NaVTeO5 (P21/c): calculated and measured properties

Volume
- calculated, r2SCAN meta-GGA: 13.84 Å³/atom
- expt.: 13.89 Å³/atom (293 K, diffraction)